DFT results

At the DFT (PBEsol) level, In2Te (Cmcm) (-1% biaxial strain in the (100) plane) shows a DOS within ~0.2 eV of E$_F$ of 0.387 states/eV per atom, an elastic strain energy of 1.106 meV per atom and a direction-averaged in-plane stress σ$_{ip}$ (positive for tension) of -0.526 GPa.
According to hybrid DFT (HSE06), KF$_3$ (R$\bar{3}$m) has a mass density of 2.596 g/cm³, a mean nearest-neighbour distance of 1.938 Å, a lattice parameter along the a axis of 4.933 Å, a unit-cell parameter c of 8.751 Å and an avg. NN distance at the K site (14 neighbors) of 2.980 Å.
At the HSE12+SOC level, Cd$_3$Zn$_2$Se$_2$Te$_3$ (Imm2) ((010) plane strained biaxially by +2%, remaining dimensions unchanged) shows a calculated min. direct gap of 1.345 eV, an elastic strain energy of 7.872 meV per atom and a direction-averaged in-plane stress σ$_{ip}$ (positive for tension) of 2.021 GPa.
According to hybrid DFT (HSE06), BaSrCuO2Se (I4/mmm) has an E$_{form}$ of -1.83 eV atom⁻¹.
At the LAK level, ScIrGa (P-6m2) shows a calculated bandgap energy of 0.00 eV.
At the hybrid DFT (HSE06) level, chalcopyrite AgAlTe$_2$ (remark: without LO-TO splitting) shows a maximum zone-center phonon frequency (no LO-TO splitting) of 317 cm-1.
According to r²SCAN+D3(BJ), Sn$_2$TaSe$_4$Te$_2$ (C2/m) ((001) plane strained biaxially by +1%, remaining dimensions unchanged) (remark: without LO-TO splitting) has a maximum zone-center phonon frequency (no LO-TO splitting) of 215 cm-1.
Measurements on SiO2 (P42/mnm) find an optical gap of 8.75 eV (single crystal, 290 K, optical absorption threshold). According to SCAN, SiO2 (C2221) has a calculated min. direct gap of 6.240 eV.
At the DFT (r2SCAN) level, HfSeH$_2$ (Pmn2$_1$) ([100] axis strained uniaxially by -2%) shows a maximum first-shell H–neighbour separation r$_{max}$ of 2.141 Å and an average transverse strain of 0.336 %.
According to GFN1-xTB (tight binding), VTi$_2$SiC$_4$ (P3m1) ([11$\bar{2}$0] axis strained uniaxially by -1.5%) has a lowest ω$_{opt}$(Γ) (< 0 if imaginary) of 73.26 cm-1.
According to PET-OMat-S (machine-learned potential), BaSc$_3$Al$_8$ (P3m1) has an incompressibility of 65 GPa.
According to hybrid DFT (HSE06), VIr2Rh (P4/mmm) (-2% biaxial strain in the (110) plane) has a lowest ω$_{opt}$(Γ) (< 0 if imaginary) of 116.8 cm-1.
At the DFT (r2SCAN) level, MgScNi$_4$ (F$\bar{4}$3m) shows a calculated bandgap energy of 0.00 eV.
At the DFT (PBEsol) level, Lu$_3$TaO$_7$ (C222$_1$) (remark: without LO-TO splitting) shows a maximum zone-center phonon frequency (no LO-TO splitting) of 895 cm-1.
According to optPBE-vdW, RbHgP (P4/nmm) has an E$_{form}$ of -0.15 eV atom⁻¹.
At the r²SCAN+D3(BJ) level, BeCdO$_2$ (P$\bar{4}$m2) shows a V/N of 10.6 Å³/atom.
At the PBE0-1/3+SOC level, K$_2$PtSe$_2$ (Cmc2$_1$) (in the K$_2$PtS$_2$ lattice) shows a calculated min. direct gap of 3.876 eV.
At the DFT (PBEsol) level, CsRbGeCl$_4$ (I4mm) ([110] axis strained uniaxially by -1%) shows a lowest ω$_{opt}$(Γ) (< 0 if imaginary) of 34.53 cm-1.
According to DFT (r2SCAN), YAgGa (P$\bar{6}$m2) has a mass density of 7.013 g/cm³, a mean nearest-neighbour distance of 2.796 Å, a lattice parameter along the a axis of 4.564 Å, a unit-cell parameter c of 6.994 Å and an avg. NN distance at the Ga site (3 neighbors) of 2.650 Å.
According to hybrid DFT (HSE06), Sr$_3$CaTe$_4$ (Cmmm) has an E$_{form}$ of -1.92 eV atom⁻¹.
According to DFT (r2SCAN), BaCuGaSn$_2$ (I4mm) has a calculated bandgap energy of 0.00 eV.
When AgAlS2 (chalcopyrite, I-42d) is measured, the refractive index is 2.3. At the DFT (PBEsol) level, AgAlS2 (Pna21) shows a lowest ω$_{opt}$(Γ) (< 0 if imaginary) of 37.97 cm-1, a mean electronic dielectric constant ε$_∞$ of 6.091 and an isotropically averaged refractive index n(λ → ∞) of 2.468.
At the DFT (PBEsol) level, CdHg$_3$Te$_4$ (P$\bar{4}$m2) shows a V/N of 34.5 Å³/atom.
At the DFT (r2SCAN) level, TaAu$_3$ (P4/nmm) shows a V/N of 17.7 Å³/atom.